Simulation summary

compound & symmetry & system & functional & heat of formation [eV atom⁻¹] & measured \\
\hline
Hf$_4$CO & P2$_1$/c, #14 & - & PBEsol & -1.25 & - \\
Y$_3$ScO$_6$ (yttrium scandium oxide) & Ia$\bar{3}$, #206 & - & r2SCAN & -3.84 & - \\
Cd5OS4 & I-4m2 & - & r²SCAN+rVV10 & -0.84 & - \\
Hf2InN & P63/mmc & - & LDA & -1.26 & - \\
Y$_3$Rh$_7$As$_4$ (yttrium rhodium arsenide) & C2/m, #12 & - & r2SCAN & -0.99 & - \\
PdGa & Pnma & no spin & r2SCAN & -0.56 & PdGa (P213): formation enthalpy -143 kJ/mol (give or take 0.024, by high-temperature direct synthesis calorimetry) \\
ReGe2 & C2/m & - & r2SCAN & 0.03 & ReGe2 (phase not stated): formation enthalpy -8.37 kJ/mol (vapor-tension measurements) \\
Cu8Al15VO32 & C2/m & - & r²SCAN+U & -2.58 & - \\
NiIrSi (nickel iridium silicide) & Pnma, #62 & - & r2SCAN & -0.54 & - \\
Cs2Ag3Bi2 & R-3m & - & r2SCAN & -0.08 & - \\
SrHf$_4$N$_6$ (strontium hafnium nitride) & Cmcm, #63 & - & r2SCAN & -1.82 & - \\
Sc2Nb3Si3 & Amm2 & - & r2SCAN & -0.74 & - \\
Gd$_3$GaO$_6$ (gadolinium gallium oxide) & Cmc2$_1$, #36 & - & r²SCAN+rVV10 & -3.41 & - \\
Cd$_4$ZnS$_5$ (cadmium zinc sulfide) & R3m, #160 & - & r2SCAN & -0.82 & - \\
Ti-Ta-Re compound Ti$_6$TaRe$_2$ & C2/m, #12 & - & r2SCAN & -0.25 & - \\
pyrochlore Pr$_2$Zr$_2$O$_7$ & - & - & HSE06 & -3.58 & - \\
elpasolite Rb$_2$NaFeF$_6$ & - & - & r²SCAN+U & -2.98 & - \\
Ni5S8 & F-43m & - & PBEsol & -0.39 & - \\
AgAl8 & I4/mmm & - & r2SCAN & 0.03 & - \\
Pd$_5$Au$_2$Sb (palladium gold antimonide) & I4/mmm, #139 & - & r2SCAN & -0.27 & - \\
La3ZnAlS7 & P63, No. 173 & - & HSE06 & -1.95 & - \\
Y30Sn6Te30S & P1 & no spin & r²SCAN+rVV10 & -1.54 & - \\
Cu(SCN)$_2$ & P$\bar{1}$, #2 & - & r²SCAN+rVV10 & 0.24 & - \\
Mn$_2$FeSi (manganese iron silicide) & F$\bar{4}$3m, #216 & - & PBEsol & -0.39 & - \\